Calculated properties

## CdSiGeO5 (C2/c, #15)
r²SCAN results
average distance from Cd to its 7 nearest neighbors: 2.371 angstrom

## magnesium vanadium telluride MgV2Te4 (C2/m, #12)
vdW-DF2 results
volume: 28.4 Å³ per atom

## lanthanum gold zinc phosphide LaAuZnP2 (P3m1, #156)
HSE results
formation enthalpy: -0.86 eV atom⁻¹

## Sr6Ir3Zn2Cd intermetallic (Cm, #8)
r²SCAN results
calculated electronic band gap: 0.00 eV

## GaAl5N5P (R3, #146)
GGA-PBEsol results
effective mass of electrons: 0.25 m_e

## Cd3HgSTe3 (P3m1, #156), -0.5% uniaxial strain along [11-20]
SOGGA11 results
remark: without LO-TO splitting
highest phonon wavenumber at q = 0 (without LO–TO splitting): 256 1/cm

## NiAuCu2 (R3m)
r2SCAN+rVV10 results
net spin moment: 0.09 Bohr magnetons per atom

## magnesium zinc sulfide MgZn5S6 (P3m1, #156)
GGA-PBEsol results
volume: 19.7 Å³ per atom

## Ga3NPAs (P3m1, #156), at 5 GPa
r²SCAN results
density of states within about 0.2 eV of the Fermi energy: 0.062 states/eV per atom

## Heusler GdPd2In
r²SCAN results
density of states within about 0.2 eV of the Fermi energy: 0.527 states/eV per atom
⟨vF⟩: 6.678 10⁵ m/s
spin polarisation in the vicinity of the Fermi level: 1.20 %
largest on-site spin moment: 7.115 μB

## platinum palladium selenide PtPdSe4 (P21/c, #14), +4.5% biaxial strain in the (001) plane, other dimensions held
rVV10 results
lowest q = 0 optical phonon frequency ν_opt (minus sign if imaginary): 16.72 1/cm

## Be4MgSe4Te (Imm2)
HISS results
calculated electronic band gap: 2.31 eV

## SrP2O6 (P-31m, #162)
r²SCAN results
remark: doubtful
directional harmonic mean hole mass ⟨1/mh*⟩⁻¹: 5.593 m_e

## HfAuLi2 intermetallic (F-43m, #216)
r²SCAN results
lowest q = 0 optical phonon frequency ν_opt (minus sign if imaginary): 120.3 1/cm

## chalcopyrite CuAlS2, +3% biaxial strain in the (110) plane
HSE results
calculated Eg^dir: 2.931 eV
strain energy per atom: 15.43 meV per atom
avg. in-plane stress (+ = tension): 4.308 GPa
measured: unstrained CuAlS2 (chalcopyrite, I-42d): band gap 3.49 eV (300 K, direct, electroreflectance)

## AsOF (P-1), at 2 GPa
r2SCAN+D3(BJ) results
volume: 13.9 Å³ per atom

## fergusonite LaNbO4 (C2/c), -1.2% biaxial strain in the (001) plane
HSE results
calculated Eg^dir: 5.395 eV
measured: unstrained LaNbO4 (monoclinic fergusonite, C2/c): band gap 4.35 eV (powder, UV-vis diffuse reflectance)

## Hf2InAl intermetallic (I-4m2, #119)
GGA-PBEsol results
calculated electronic band gap: 0.00 eV

## tin zinc sulfide SnZnS2 (P3m1, #156)
DFT-LDA results
remark: without LO-TO splitting
highest phonon wavenumber at q = 0 (without LO–TO splitting): 331 1/cm

## tin arsenide SnAs (P63/mmc, #194)
DFT-LDA results
density of states within about 0.2 eV of the Fermi energy: 0.222 states/eV per atom
⟨vF⟩: 6.279 10⁵ m/s

## scandium palladium antimonide ScPd5Sb (P4/mmm, #123), on the lattice of ScPd5As
HSE12s+SOC results
density of states within about 0.2 eV of the Fermi energy: 0.135 states/eV per atom

## Ca3AlO4F (I4/mcm, #140)
r²SCAN results
directional harmonic mean hole mass ⟨1/mh*⟩⁻¹: 1.836 m_e

## BaNiZn intermetallic (P63/mmc, #194)
HSE03 results
calculated electronic band gap: 0.00 eV

## CuAu2AsS4 (I-42m, #121), on the lattice of CuAu2AsSe4
MACE-MPA-0 (machine-learned potential) results
lowest q = 0 optical phonon frequency ν_opt (minus sign if imaginary): -69.63 1/cm